First-principles data

Formula	Space group	Case	Theory	Remark	Result	measured
CrLiKO4	No. 82	Ta replacing Cr, 1/4 substitution	MS0	doubtful: the cell's symmetry or starting geometry may have kept it from a lower structure	theoretical widest gap near the Fermi level 2.903 eV; theoretical gap between filled and empty levels 0.000 eV	-
Cu2BeSiSe4	No. 121	-	DD-RSH-CAM	-	theoretical widest gap near the Fermi level 2.065 eV; theoretical gap between filled and empty levels 2.065 eV	-
SrP	P-62m	-	CAM-B3LYP	-	theoretical widest gap near the Fermi level 3.871 eV; theoretical gap between filled and empty levels 3.871 eV	-
KBrF4	I4/mcm	Cs substituting for K, 1 in 4	TASK	-	theoretical widest gap near the Fermi level 4.405 eV; theoretical gap between filled and empty levels 4.405 eV	-
akimotoite (MgSiO3)	-	Pb replacing Mg, 1/8 substitution	HSE06	-	theoretical widest gap near the Fermi level 5.443 eV; theoretical gap between filled and empty levels 5.443 eV	undoped MgSiO3 (enstatite, Pbca): band gap = 8.8 eV (300 K, normal-incidence specular reflectance)
TlLaSeTe	No. 160	S replacing Te, 25% S doping	M06-HF	-	theoretical widest gap near the Fermi level 6.506 eV; theoretical gap between filled and empty levels 6.506 eV	-
alpha-quartz GeO2	No. 152	Se replacing O, 4.17% Se doping	HSE06	-	theoretical widest gap near the Fermi level 3.411 eV; theoretical gap between filled and empty levels 3.411 eV	undoped GeO2 (hexagonal, quartz type, P3121): band gap = 6.6 eV
Al2NP	No. 160	O replacing P, 1/7 substitution	HSE06+D3(BJ)	-	theoretical widest gap near the Fermi level 0.874 eV; theoretical gap between filled and empty levels 0.000 eV	-
Rb2OsF2Cl4	C2/m	neutral Os-on-Rb antisite, 36-atom cell	TPSSh	doubtful	theoretical widest gap near the Fermi level 0.664 eV	-
Pb6STe5	No. 2	Sb replacing Pb (next to 1 S and 5 Te), 1/12 substitution	PBEsol	-	theoretical widest gap near the Fermi level 0.493 eV; theoretical gap between filled and empty levels 0.000 eV	-
LaF2I	R-3m	neutral F vacancy (6-fold site), 32-atom cell	r²SCAN	-	theoretical widest gap near the Fermi level 2.148 eV; theoretical gap between filled and empty levels 1.076 eV	-
chalcopyrite MgGeAs2	-	Se replacing Ge, 1/8 substitution	HSE06	-	theoretical widest gap near the Fermi level 0.705 eV; theoretical gap between filled and empty levels 0.705 eV	-
ordered Hg0.5Zn0.5Te	No. 3	Cd replacing Zn (site 2 of 2), 1/6 substitution	HSE06	-	theoretical widest gap near the Fermi level 0.898 eV; theoretical gap between filled and empty levels 0.898 eV	-
ordered Cd0.25Zn0.75Te	No. 115	-	PBEsol	-	theoretical widest gap near the Fermi level 1.007 eV; theoretical gap between filled and empty levels 1.007 eV	-
BiGaO4	No. 65	-	PBEsol+D3(BJ)	-	theoretical widest gap near the Fermi level 1.502 eV	-
Mg3BN3	No. 194	In replacing B, 1/8 substitution	GAM	-	theoretical widest gap near the Fermi level 1.364 eV; theoretical gap between filled and empty levels 1.364 eV	-
CuAg3Cl4	No. 121	Mn replacing Cu, 1/4 substitution	WC	doubtful: the moment doesn't fit the electron count, so bands are partly filled on this k-mesh	theoretical widest gap near the Fermi level 0.288 eV; theoretical gap between filled and empty levels 0.000 eV	-
c-Zr3N4	No. 220	Cu replacing Zr, 8.33% Cu doping	LDA	-	theoretical widest gap near the Fermi level 0.543 eV; theoretical gap between filled and empty levels 0.000 eV	undoped Zr3N4 (cubic Th3P4 type, I-43d): band gap = 1.6 eV (direct; spectroscopy combined with theory, soft X-ray spectroscopy)
K2NiF4-type Ca2SiO4	I4/mmm	-	DD-r2SCANH	-	theoretical widest gap near the Fermi level 7.606 eV; theoretical gap between filled and empty levels 7.606 eV	-
MgCu2SiSe4	Pmn21	-	HSE06	-	theoretical widest gap near the Fermi level 2.112 eV; theoretical gap between filled and empty levels 2.112 eV	-
Au4Tl2S3	No. 59	neutral native S interstitial, supercell of 36 atoms	HSE06	-	theoretical widest gap near the Fermi level 1.790 eV; theoretical gap between filled and empty levels 1.790 eV	undoped Au4Tl2S3 (phase not stated): band gap = 1.63 eV (direct)
AgCNS	C2/c	-	HSE06	-	theoretical widest gap near the Fermi level 3.517 eV; theoretical gap between filled and empty levels 3.517 eV	AgCNS (C2/c): band gap = 3.4 eV (powder, nanostructure, diffuse reflectance)
MnCr2Se4	P-1	neutral H interstitial, 28-atom cell	HSE06	-	theoretical widest gap near the Fermi level 1.151 eV; theoretical gap between filled and empty levels 1.151 eV; net spin moment of the cell 1 μB; largest spin moment on one atom 4.387 μB	-
Ga2In3P2As3	No. 8	-	HSE06	-	theoretical widest gap near the Fermi level 0.963 eV; theoretical gap between filled and empty levels 0.963 eV	-
GaB2P2Sb	No. 156	-	HSE06	-	theoretical widest gap near the Fermi level 0.922 eV; theoretical gap between filled and empty levels 0.922 eV	-
CrAgP2S6	No. 13	Cd replacing Ag, 1/4 substitution	HISS	not the ground state; doubtful	theoretical widest gap near the Fermi level 1.257 eV	undoped CrAgP2S6 (P2/c): optical gap = 1.32 eV (300 K, absorption onset from transmission and reflection)
Al2InP3	No. 146	neutral vacant P site (site 3 of 4), supercell of 48 atoms	HSE06	-	theoretical widest gap near the Fermi level 1.479 eV; theoretical gap between filled and empty levels 0.000 eV; net spin moment of the cell 1 μB; largest spin moment on one atom 0.072 μB	-
rock-salt GaN	Fm-3m	V substituting for Ga, 1 in 16	HSE06	doubtful	theoretical widest gap near the Fermi level 1.035 eV	undoped GaN (P63mc): band gap = 3.3 eV (298 K)
Cd3HgZn2Te6	P3m1	neutral Cu interstitial, 36-atom cell	HSE06	doubtful	theoretical widest gap near the Fermi level 0.981 eV	-
SnSr2I6	No. 166	neutral H in an interstitial position, supercell of 36 atoms	r2SCAN+rVV10	-	theoretical widest gap near the Fermi level 1.298 eV; theoretical gap between filled and empty levels 1.298 eV	-
LiCaGaF6	P312	neutral O interstitial, 27-atom cell	HSE06	-	theoretical widest gap near the Fermi level 7.139 eV; theoretical gap between filled and empty levels 7.139 eV	-
In2Li2SiS6	No. 9	neutral antisite Li on the Si sublattice, supercell of 44 atoms	DD-RSH-CAM	doubtful	theoretical widest gap near the Fermi level 2.002 eV	undoped In2Li2SiS6 (Cc): band gap = 3.61 eV (powder)